Formula	Symmetry	Case	Theory	Remark	Result	observed
Si7C6Ge	R3m	-	r2SCAN+rVV10	doubtful: it includes the strain energy of another functional's geometry	formation energy per atom -0.1 eV per atom	-
GeSi2	P3m1	-	LDA	-	average volume per atom 20 A^3/atom	-
MoCoSi2	P4/mmm	-	PET-OMat-S (machine-learned potential)	-	lowest zone-center optical phonon frequency (negative if imaginary) 91.12 cm-1	-
half-Heusler NiTiGe	F-43m	-	PW91	without LO-TO splitting	top zone-centre optical mode 273 cm-1	-
Si2GeSn	P-4m2	+1.5% biaxial strain in the (001) plane	PBE	-	(001) out-of-plane strain -1.159 %	-
SrMgS2	P4/mmm	-	r2SCAN	-	average volume per atom 23 A^3/atom	-
antifluorite silver telluride	-	-	HSE06	-	calculated band gap E_g 0.0 eV	Ag2Te (P21/c): band gap 0.06 eV
NbTi3C4	P-43m	-	GFN1-xTB (tight binding)	-	lowest zone-center optical phonon frequency (negative if imaginary) 122.7 cm-1	-
sodium carbonate	C2/m	biaxial ε_∥ = +1.2%, (001) plane	MACE-MPA-0 (machine-learned potential)	-	strain energy 1.148 meV atom⁻¹; mean in-plane stress σ_∥ (positive = tensile) 1.229 GPa	-
PbSc2Te4	Pnma	-	r2SCANh	-	calculated band gap E_g 1.4 eV	-
copper indium sulfide	P3m1	-	PET-MAD-S 1.6 (machine-learned potential)	-	average volume per atom 21 A^3/atom	CuInS2 (I-42d): volume 21.22 Å³/atom (diffraction)
NiAs-type chromium monotelluride	-	ferromagnetically ordered	r2SCAN	-	average DOS within approximately ±0.4 eV of the Fermi level 0.430 states/eV per atom; spin polarisation of the electronic states near the Fermi level 67.33 %; highest spin moment of any atom 3.522 μ_B	CrTe (NiAs type, P63/mmc): ordered moment 2.45 μB (for Cr)
NbTiSrBaO6	F-43m	-	SevenNet-0 (machine-learned potential)	-	average volume per atom 13 A^3/atom	-
zinc-blende aluminum phosphide	-	biaxial ε_∥ = +2%, (001) plane	PBEsol	-	strain energy 6.159 meV atom⁻¹; mean in-plane stress σ_∥ (positive = tensile) 2.365 GPa	-
AuCuSn2	P-3m1	+3% uniaxial strain along [0001], other dimensions held	PBEsol	-	average DOS within approximately ±0.2 eV of the Fermi level 0.338 states/eV per atom; average electron speed at the Fermi level 11.03 10⁵ m/s; axial stress under uniaxial loading (tensile positive) 4.511 GPa	-
CdPbI4	P3m1	biaxial ε_∥ = +3.6%, (0001) plane	revPBE+D3(BJ)	-	strain energy 10.34 meV atom⁻¹; mean in-plane stress σ_∥ (positive = tensile) 1.184 GPa	-